First-principles data

In experiments on unstrained CuInO2 (R-3m), the volume is 13.60 Å³/atom (diffraction). With DFT-PBE, we obtain for copper indium oxide (P3m1) (under biaxial strain of -1.5% in the (0001) plane) a volume of 14 Å³/atom.

Calculations on titanium(IV) selenide (P-3m1) (in the HfSe2 lattice) with PBE+D3(BJ) yield a mean distance to the nearest neighbour of 2.601 Å and a mean distance from the Ti site to its 6 nearest neighbours of 2.601 Å.

With MACE-MPA-0 (machine-learned potential), we obtain for intermetallic MnFePdNi5 (Amm2) ([010] axis strained uniaxially by -2.4%) an energy relative to the unstrained cell of 3.364 meV/atom and a uniaxial stress, positive in tension of -3.609 GPa.

Calculations on BaCuP (barium copper phosphide) (P6_3/mmc) ([0001] axis strained uniaxially by +1%) with vdW-DF yield a density of states within about 0.2 eV of the Fermi level of 0.082 states/eV per atom, an energy relative to the unstrained cell of 0.754 meV/atom and a uniaxial stress, positive in tension of 0.744 GPa.

Calculations on GeSiC2 (R3m) (on the lattice of SnSiC2) with DFT-PBEsol yield a mean distance to the nearest neighbour of 2.006 Å and a mean distance from the Ge site to its 4 nearest neighbours of 2.069 Å.

Experimentally, unstrained ZnS (F-43m) has a highest zone-centre phonon of 277.5 cm⁻¹ (16 K, Raman scattering). With DFT-PBE, we obtain for zinc-blende ZnS (F-43m) (under biaxial strain of -0.5% in the (001) plane) (remark: without LO-TO splitting) a highest zone-center phonon frequency of 278 cm-1.

Calculations on TiZrGe (Cmcm) (+2.4% biaxial strain in the (001) plane, other dimensions held) with DFT-PBEsol yield a mean distance to the nearest neighbour of 2.706 Å, a shortest distance from Ti to its first shell of neighbours of 2.659 Å and a longest distance from Ti to its first shell of neighbours of 3.429 Å.

Calculations on BaWF6 (Fm-3m) with SCAN yield a volume of 23 Å³/atom.